DFT results

According to PBE+D3(BJ)+SOC, ordered In$_{0.75}$Al$_{0.25}$Sb (Pmm2) (remark: doubtful: the gap is so narrow that the bands may be crossed or inverted) has a calculated smallest direct gap of 0.080 eV.
According to DFT-LDA, SnO$_2$ (P6$_2$22) has a calculated smallest direct gap of 1.845 eV. Experiment gives SnO2 (rutile, P42/mnm) a band gap of 3.5 eV.
According to DFT-LDA, MgPb4SSe4 (I4mm) has a calculated smallest direct gap of 0.343 eV.
At the MS2 level, K$_2$BiSbS$_4$ (C2/m) shows a calculated smallest direct gap of 1.682 eV.
According to HSE06@PBE, CaSnZr$_2$O$_6$ (P4/mmm) has a calculated smallest direct gap of 3.984 eV.
At the HSE06 hybrid DFT level, a 2D form of ScGe$_2$SbS$_5$ (uniaxially strained by -1% along a shortest lattice vector) shows a calculated smallest direct gap of 1.210 eV.
According to DFT (PBE), 2H-WSe$_2$ (P6$_3$/mmc) ((0001) in-plane biaxial strain of +1%, no out-of-plane cell relaxation) has a calculated smallest direct gap of 1.444 eV. As measured, unstrained WSe2 (2H, P63/mmc) has a smallest direct gap of 1.71 eV (77 K, A exciton transition energy, exciton binding not added).
According to rSCAN, In$_2$GaAlO$_6$ (P$\bar{6}$m2) has a calculated smallest direct gap of 2.456 eV.
At the r2SCAN+D4 level, In$_2$Ga$_2$SSe$_3$ (P3m1) (+1.5% strain along [1$\bar{1}$00], no Poisson relaxation) shows a calculated smallest direct gap of 0.839 eV.
According to r2SCAN0, HgPbSe$_2$ (P3m1) has a calculated smallest direct gap of 2.008 eV.
According to HSEsol, B$_2$AsSb (R3m) has a calculated smallest direct gap of 2.248 eV.
At the HSE06 hybrid DFT level, MgCr$_2$O$_4$ (I4$_1$/amd) (biaxially strained by +3% in the (001) plane) shows a calculated smallest direct gap of 4.404 eV and a largest spin moment on one atom of 2.867 μB. In the lab, MgCr2O4 (Fd-3m) shows a band gap of 3.47 eV (nanostructure, UV-vis absorbance). In the lab, unstrained MgCr2O4 (I41/amd) shows an ordered moment of 2.08 μB (for Cr, neutron diffraction).
According to PBE0, Ge$_2$Ga$_2$O$_5$ (P$\bar{3}$m1) has a calculated smallest direct gap of 2.246 eV.
According to HSE06 hybrid DFT, a 2D form of PtSe$_2$ has a calculated smallest direct gap of 2.253 eV.
At the HSE06@PBE level, Mg2SnGeO6 (R3) (+2% uniaxial strain along [11-20]) shows a calculated smallest direct gap of 4.627 eV.
At the revPBE+D3 level, a sheet of CdBi2Se4 (on the lattice of PbBi2Se4) shows a calculated smallest direct gap of 1.163 eV.